crystal, space group, case, theory, remark, result, experiment
PdIn2, "Fm-3m, No. 225", -, DFT (r2SCAN), -, average volume per atom 21.8 Å^3/atom, -
C, R-3m, +2.4% uniaxial strain along [0001], r2SCAN+rVV10, -, a-axis length 2.456 angstrom; lattice constant c 21.00 angstrom; theoretical density 2.183 g/cm³; average nearest-neighbor distance 1.418 angstrom; smallest first-neighbour distance of carbon 1.418 angstrom; distance from C to its farthest first-shell neighbor 1.418 angstrom, "unstrained C (graphite, P63/mmc): density = 2.25 g/cm³ (fibre)"
Fe4As3PTe4, "P1, No. 1", -, MACE-MPA-0 (machine-learned potential), -, average volume per atom 17.5 Å^3/atom, -
La2Zn2Al4SiGe, "Amm2, No. 38", -, PET-OMAD-S (machine-learned potential), -, average volume per atom 19.0 Å^3/atom, -
Sr3Al2O6, "I4/mmm, No. 139", -, LAK, -, hole conductivity effective mass (directional harmonic mean) 1.104 mₑ, -
wurtzite-stannite Ag2ZnSiS4, -, "(001) biaxial strain, ε = +2%", PBEsol+D3, -, average volume per atom 20.0 Å^3/atom, -
AgAlTe2, "P-4m2, No. 115", keeping the AgGaTe2 lattice, hybrid DFT (HSE06), -, calculated Eg^dir 1.419 eV, "unstrained AgAlTe2 (I-42d): band gap = 2.27 eV (300 K, room-temperature measurement quoted from Tell et al.)"
CdZn3SeTe3, R3m, at 4 GPa, DFT (PBEsol), -, frequency of the lowest Γ-point optical mode (negative values denote imaginary frequencies) 25.23 cm^-1, -
Zr2NS, "P6_3/mmc, No. 194", -, DFT (r2SCAN), -, DOS within ~0.2 eV of EF 0.385 states/eV per atom, -
InGa2Al2Sb5, "Imm2, No. 44", -, hybrid DFT (HSE06), -, calculated Eg 1.11 eV, -
CoP2O6, "P-31m, No. 162", keeping the CoAs2O6 lattice, DFT (LDA), -, net spin moment 0.33 Bohr magnetons per atom, -
Ca6Se3O2, "C2/m, No. 12", "(001) biaxial strain, ε = +1%", PET-MAD-S 1.6 (machine-learned potential), without LO-TO splitting, ω_max(Γ) 307 cm^-1, -
CuInSiSe4, "I-4, No. 82", -, OFR2, -, formation energy from the elements -0.47 eV/atom, -
La2WN4, "Fddd, No. 70", -, DFT (PBEsol), -, B0 121 GPa, -
Nb6PtAu, "Pm-3, No. 200", -, PET-OMAD-S (machine-learned potential), -, aggregate shear-wave velocity VS 2.412 km s⁻¹; elastic Debye temperature θD 313.0 K, -
Ba3Sr2N2S2, "Cm, No. 8", -, DD-RSH-CAM, -, calculated Eg 1.84 eV, -
TiNi2Si2, I4/mmm, -, MACE-MPA-0 (machine-learned potential), -, shear modulus (VRH average) 80.40 GPa; modulus of elasticity (Hill average) 207.7 GPa; second-order elastic constant C11 230.8 GPa; second-order elastic constant C12 122.7 GPa; second-order elastic constant C13 126.4 GPa; second-order elastic constant C33 293.1 GPa, -
Ta2ZrAsP2, Amm2, -, DFT (PBEsol), -, B0 177 GPa, -
SrY2P, "R-3m, No. 166", keeping the CaY2P lattice, DFT (r2SCAN), -, ρph(300 K) in the ab plane 59.87 micro-ohm cm; c-axis ρe-ph at 300 K 229.1 micro-ohm cm; electron-phonon coupling strength λ 0.388; electron MFP at 300 K 3.537 nm, -
Ba2Br5, "Ibam, No. 72", "(001) biaxial strain, ε = -1.5%", DFT (PBEsol), -, average volume per atom 30.6 Å^3/atom, -
HfNb5Pd2, Immm, -2% biaxial strain in the (100) plane, DFT (r2SCAN), -, average volume per atom 17.4 Å^3/atom, -
CuAg2Sn, "C2/m, No. 12", -, SOGGA, -, DOS within ~0.4 eV of EF 0.300 states/eV per atom, -
In4Al2AsSb5, "P3m1, No. 156", "(0001) biaxial strain, ε = -2%", HISS, -, calculated Eg 0.62 eV, -
NbPdZn2, "P4/mmm, No. 123", -, PET-OMat-S (machine-learned potential), -, average volume per atom 15.4 Å^3/atom, -